{"formula": "Be", "sg": "P63/mmc", "case": "-0.8% biaxial strain in the (0001) plane", "xc": "PBEsol", "volume [Å³ per atom]": 7.7, "observed": "unstrained Be (P63/mmc): volume = 8.11 Å³/atom (diffraction)"}
{"formula": "Si", "xc": "PET-OMAD-S (machine-learned potential)", "shear modulus (Hill average) [GPa]": 50.73, "Young's modulus (Hill average) [GPa]": 127.6, "elastic constant C11 [GPa]": 137.4, "elastic constant C12 [GPa]": 63.01, "elastic constant C44 [GPa]": 62.43, "Poisson's ratio (Hill average)": 0.258, "observed": "shear modulus = 63.7 GPa (diamond cubic, 300 K, square root of c44(c11-c12)/2 from single-crystal constants), Young's modulus = 179 GPa, C11 = 165 GPa (293 K), C12 = 63.9 GPa (diamond, 300 K), C44 = 79.59 GPa (diamond cubic, single crystal), Poisson's ratio = 0.27 (diamond, single crystal, 300 K)"}
{"formula": "zinc-blende GaAs", "sg": "F-43m", "case": "+2% uniaxial strain along [111], other dimensions held", "xc": "GFN1-xTB (tight binding)", "remark": "without LO-TO splitting", "highest zone-center phonon [cm⁻¹]": 208, "observed": "unstrained GaAs (F-43m): highest zone-centre phonon = 269.1 cm⁻¹ (polycrystal, 295 K, micro-Raman)"}
{"formula": "TiTaCo6", "sg": "P4/mmm", "case": "+3% biaxial strain in the (100) plane", "xc": "PBEsol", "density of states within about 0.2 eV of the Fermi level [states/eV per atom]": 1.116, "spin polarisation near the Fermi level [%]": -70.92, "largest spin moment on one atom [μB]": 1.044}
{"formula": "AuSbS2", "sg": "P4mm", "case": "+2.4% uniaxial strain along [110], other dimensions held", "xc": "PBE+D3(BJ)", "mean distance to the nearest neighbour [Å]": 2.536, "shortest distance from Sb to its first shell of neighbours [Å]": 2.706, "longest distance from Sb to its first shell of neighbours [Å]": 2.706}
{"formula": "FePtNi6", "sg": "P4/mmm", "xc": "PBE", "volume [Å³ per atom]": 11.7}
{"formula": "GdFe4Al8", "sg": "I4/mmm", "case": "-2.4% biaxial strain in the (001) plane", "xc": "PBE+U", "magnetic moment [μB per atom]": 0.93}
{"formula": "ordered Ba0.5Sr0.5TiO3", "sg": "Cm, monoclinic", "xc": "PBEsol", "shortest distance from Ti to its first shell of neighbours [Å]": 1.866, "longest distance from Ti to its first shell of neighbours [Å]": 2.112}